First-principles data

formula	space group	measured	method	result
CaRh₂Si	Pnma, #62	-	r2SCAN meta-GGA	highest Γ-point phonon frequency without LO–TO splitting 360 cm^-1; wavenumber of the softest optical phonon 51 cm^-1; vibrational frequency of calcium moving in phase with its own copies 205.5 cm^-1
Sr₃LaFe₂Ta₂O₁₂	P1, #1	-	r²SCAN+U	highest Γ-point phonon frequency without LO–TO splitting 802 cm^-1; fraction of the total IR intensity in the strongest line 12 %; integrated molar absorption coefficient of the strongest IR line 2650 km/mol per formula unit; volume-normalized sum of all IR mode intensities 87.99 km/mol per Å³; position of the strongest IR band 226 cm^-1
Y₃Rh₃Ga₈	Immm, #71	-	r2SCAN meta-GGA	highest Γ-point phonon frequency without LO–TO splitting 241 cm^-1; wavenumber of the softest optical phonon 76 cm^-1; vibrational frequency of yttrium moving in phase with its own copies 133.9 cm^-1
DyICl₂	Cmcm, #63	-	r²SCAN+rVV10	highest Γ-point phonon frequency without LO–TO splitting 275 cm^-1; phonon frequency ω of the strongest Raman-active mode with 120 < ω < 400 cm⁻¹ 143 cm^-1; dS/dΩ of the strongest Raman line within 120–400 cm⁻¹ 322.3 10⁻⁹ per cm and steradian; area of the dominant Raman band in the 120–400 cm⁻¹ window normalised to the whole-spectrum area 57 %; differential Raman cross-section per unit volume summed over all non-LO lines between 120 and 400 cm⁻¹ 438.3 10⁻⁹ per cm and steradian
Sn(OH)Cl	C2/m	-	r²SCAN+rVV10	highest Γ-point phonon frequency without LO–TO splitting 3673 cm^-1; phonon frequency ω of the strongest Raman-active mode with 120 < ω < 400 cm⁻¹ 139 cm^-1; dS/dΩ of the strongest Raman line within 120–400 cm⁻¹ 1185.7 10⁻⁹ per cm and steradian; area of the dominant Raman band in the 120–400 cm⁻¹ window normalised to the whole-spectrum area 42 %; differential Raman cross-section per unit volume summed over all non-LO lines between 120 and 400 cm⁻¹ 1507.7 10⁻⁹ per cm and steradian
Ca₄Ta₂O₉	P3̄c1, #165	-	r2SCAN meta-GGA	highest Γ-point phonon frequency without LO–TO splitting 776 cm^-1; dS/dΩ of the strongest Raman line within 120–400 cm⁻¹ 44.2 10⁻⁹ per cm and steradian; area of the dominant Raman band in the 120–400 cm⁻¹ window normalised to the whole-spectrum area 13 %; differential Raman cross-section per unit volume summed over all non-LO lines between 120 and 400 cm⁻¹ 185.5 10⁻⁹ per cm and steradian
K2Cu3Ge5O14	P-1	-	r²SCAN+U	highest Γ-point phonon frequency without LO–TO splitting 898 cm^-1; fraction of the total IR intensity in the strongest line 11 %; integrated molar absorption coefficient of the strongest IR line 1486 km/mol per formula unit; volume-normalized sum of all IR mode intensities 40.12 km/mol per Å³
SrBe13	Fm-3c	-	r2SCAN meta-GGA	highest Γ-point phonon frequency without LO–TO splitting 692 cm^-1; wavenumber of the softest optical phonon 159 cm^-1; rms vibrational wavenumber 485 cm^-1
Ba₄CeMn₃O₁₂	R3̄m, #166	-	r²SCAN+U	highest Γ-point phonon frequency without LO–TO splitting 767 cm^-1; fraction of the total IR intensity in the strongest line 30 %; integrated molar absorption coefficient of the strongest IR line 6603 km/mol per formula unit; volume-normalized sum of all IR mode intensities 79.10 km/mol per Å³; position of the strongest IR band 553 cm^-1
H-type La₂Si₂O₇	-	-	r2SCAN meta-GGA	highest Γ-point phonon frequency without LO–TO splitting 1031 cm^-1; phonon frequency ω of the strongest Raman-active mode with 120 < ω < 400 cm⁻¹ 335 cm^-1; dS/dΩ of the strongest Raman line within 120–400 cm⁻¹ 20.5 10⁻⁹ per cm and steradian; area of the dominant Raman band in the 120–400 cm⁻¹ window normalised to the whole-spectrum area 8 %; differential Raman cross-section per unit volume summed over all non-LO lines between 120 and 400 cm⁻¹ 150.4 10⁻⁹ per cm and steradian
Ti₂Be₂Ga	Cmmm, #65	-	r2SCAN meta-GGA	highest Γ-point phonon frequency without LO–TO splitting 654 cm^-1; wavenumber of the softest optical phonon 169 cm^-1; rms vibrational wavenumber 363 cm^-1
Y₂Ru₃Ge₅	Ibam, #72	-	r2SCAN meta-GGA	highest Γ-point phonon frequency without LO–TO splitting 301 cm^-1; wavenumber of the softest optical phonon -57 cm^-1
Ca₂Cu₃Si₅	Pm, #6	-	r2SCAN meta-GGA	highest Γ-point phonon frequency without LO–TO splitting 417 cm^-1; wavenumber of the softest optical phonon 55 cm^-1; vibrational frequency of calcium moving in phase with its own copies 180.7 cm^-1
Zr₃GaO	Cmcm, #63	-	r2SCAN meta-GGA	highest Γ-point phonon frequency without LO–TO splitting 439 cm^-1
BaSb₃	C2/m, #12	-	r2SCAN meta-GGA	highest Γ-point phonon frequency without LO–TO splitting 166 cm^-1; wavenumber of the softest optical phonon 34 cm^-1; vibrational frequency of barium moving in phase with its own copies 78.6 cm^-1
Al₂CO	Pna2₁, #33	-	r²SCAN+rVV10	highest Γ-point phonon frequency without LO–TO splitting 862 cm^-1; dS/dΩ of the strongest Raman line within 700–1400 cm⁻¹ 14.8 10⁻⁹ per cm and steradian; area of the dominant Raman band in the 700–1400 cm⁻¹ window normalised to the whole-spectrum area 2 %; differential Raman cross-section per unit volume summed over all non-LO lines between 700 and 1400 cm⁻¹ 64.4 10⁻⁹ per cm and steradian
Ba2ZnGe2O7	P-421m	-	r²SCAN+U	highest Γ-point phonon frequency without LO–TO splitting 837 cm^-1; fraction of the total IR intensity in the strongest line 23 %; integrated molar absorption coefficient of the strongest IR line 1449 km/mol per formula unit; volume-normalized sum of all IR mode intensities 31.75 km/mol per Å³
TaV2C	Cmcm	-	r2SCAN meta-GGA	highest Γ-point phonon frequency without LO–TO splitting 570 cm^-1
Ag2ZnBr2Cl2	Pmn21	-	r²SCAN+rVV10	highest Γ-point phonon frequency without LO–TO splitting 302 cm^-1; phonon frequency ω of the strongest Raman-active mode with 120 < ω < 400 cm⁻¹ 191 cm^-1; dS/dΩ of the strongest Raman line within 120–400 cm⁻¹ 82.6 10⁻⁹ per cm and steradian; area of the dominant Raman band in the 120–400 cm⁻¹ window normalised to the whole-spectrum area 17 %; differential Raman cross-section per unit volume summed over all non-LO lines between 120 and 400 cm⁻¹ 275.0 10⁻⁹ per cm and steradian
Ca₂AlNbO₆	P2₁/c, #14	-	r2SCAN meta-GGA	highest Γ-point phonon frequency without LO–TO splitting 831 cm^-1; phonon frequency ω of the strongest Raman-active mode with 700 < ω < 1400 cm⁻¹ 831 cm^-1; dS/dΩ of the strongest Raman line within 700–1400 cm⁻¹ 261.8 10⁻⁹ per cm and steradian; area of the dominant Raman band in the 700–1400 cm⁻¹ window normalised to the whole-spectrum area 46 %; differential Raman cross-section per unit volume summed over all non-LO lines between 700 and 1400 cm⁻¹ 262.1 10⁻⁹ per cm and steradian
γ-CuMoO₄	-	-	r²SCAN+U	highest Γ-point phonon frequency without LO–TO splitting 981 cm^-1
Sc₃TaN₄	Cmmm, #65	-	r2SCAN meta-GGA	highest Γ-point phonon frequency without LO–TO splitting 623 cm^-1; wavenumber of the softest optical phonon 163 cm^-1; rms vibrational wavenumber 407 cm^-1
beta-Si₃N₄	-	highest zone-centre phonon = 1045 cm⁻¹ (beta, ceramic, 300 K, micro-Raman)	r2SCAN meta-GGA	highest Γ-point phonon frequency without LO–TO splitting 1068 cm^-1; dS/dΩ of the strongest Raman line within 700–1400 cm⁻¹ 4.45 10⁻⁹ per cm and steradian; area of the dominant Raman band in the 700–1400 cm⁻¹ window normalised to the whole-spectrum area 11 %; differential Raman cross-section per unit volume summed over all non-LO lines between 700 and 1400 cm⁻¹ 16.8 10⁻⁹ per cm and steradian
SrPt₂As₂	P2₁/c, #14	-	r2SCAN meta-GGA	highest Γ-point phonon frequency without LO–TO splitting 225 cm^-1; wavenumber of the softest optical phonon 35 cm^-1; vibrational frequency of strontium moving in phase with its own copies 117 cm^-1
W2AlB2	P4/mbm	-	r2SCAN meta-GGA	highest Γ-point phonon frequency without LO–TO splitting 705 cm^-1; wavenumber of the softest optical phonon 158 cm^-1; rms vibrational wavenumber 406 cm^-1
Ca₂VO₃	P3̄m1, #164	-	r2SCAN meta-GGA	highest Γ-point phonon frequency without LO–TO splitting 513 cm^-1; fraction of the total IR intensity in the strongest line 37 %; integrated molar absorption coefficient of the strongest IR line 1389 km/mol per formula unit; volume-normalized sum of all IR mode intensities 51.49 km/mol per Å³; position of the strongest IR band 413 cm^-1
AgCN	R3m, #160	highest zone-centre phonon = 2164 cm⁻¹ (powder, infrared spectroscopy)	r²SCAN+rVV10	highest Γ-point phonon frequency without LO–TO splitting 2211 cm^-1; phonon frequency ω of the strongest Raman-active mode with 120 < ω < 400 cm⁻¹ 286 cm^-1; dS/dΩ of the strongest Raman line within 120–400 cm⁻¹ 237.1 10⁻⁹ per cm and steradian; area of the dominant Raman band in the 120–400 cm⁻¹ window normalised to the whole-spectrum area 21 %; differential Raman cross-section per unit volume summed over all non-LO lines between 120 and 400 cm⁻¹ 237.1 10⁻⁹ per cm and steradian
spinel MgCr₂O₄	-	highest zone-centre phonon = 684 cm⁻¹ (single crystal, Raman)	r²SCAN+U+rVV10	highest Γ-point phonon frequency without LO–TO splitting 687 cm^-1; fraction of the total IR intensity in the strongest line 64 %; integrated molar absorption coefficient of the strongest IR line 2970 km/mol per formula unit; volume-normalized sum of all IR mode intensities 63.90 km/mol per Å³; position of the strongest IR band 477 cm^-1
double perovskite La₂MgTiO₆	-	highest zone-centre phonon = 722.2 cm⁻¹ (powder, Raman)	r²SCAN+rVV10	highest Γ-point phonon frequency without LO–TO splitting 722 cm^-1; phonon frequency ω of the strongest Raman-active mode with 700 < ω < 1400 cm⁻¹ 722 cm^-1; dS/dΩ of the strongest Raman line within 700–1400 cm⁻¹ 110.1 10⁻⁹ per cm and steradian; area of the dominant Raman band in the 700–1400 cm⁻¹ window normalised to the whole-spectrum area 13 %; differential Raman cross-section per unit volume summed over all non-LO lines between 700 and 1400 cm⁻¹ 110.4 10⁻⁹ per cm and steradian
AgZnInSe₃	Cm, #8	-	r²SCAN+rVV10	highest Γ-point phonon frequency without LO–TO splitting 234 cm^-1; position of the strongest IR band 209 cm^-1; fraction of the total IR intensity in the strongest line 25 %; integrated molar absorption coefficient of the strongest IR line 237 km/mol per formula unit; volume-normalized sum of all IR mode intensities 6.08 km/mol per Å³
MgB₄	Pnma, #62	-	r²SCAN+rVV10	highest Γ-point phonon frequency without LO–TO splitting 1137 cm^-1; dS/dΩ of the strongest Raman line within 700–1400 cm⁻¹ 5815.1 10⁻⁹ per cm and steradian; area of the dominant Raman band in the 700–1400 cm⁻¹ window normalised to the whole-spectrum area 20 %; differential Raman cross-section per unit volume summed over all non-LO lines between 700 and 1400 cm⁻¹ 16420.2 10⁻⁹ per cm and steradian
MgTaRh₂	I4/mmm, #139	-	r2SCAN meta-GGA	highest Γ-point phonon frequency without LO–TO splitting 327 cm^-1; wavenumber of the softest optical phonon 133 cm^-1; rms vibrational wavenumber 197 cm^-1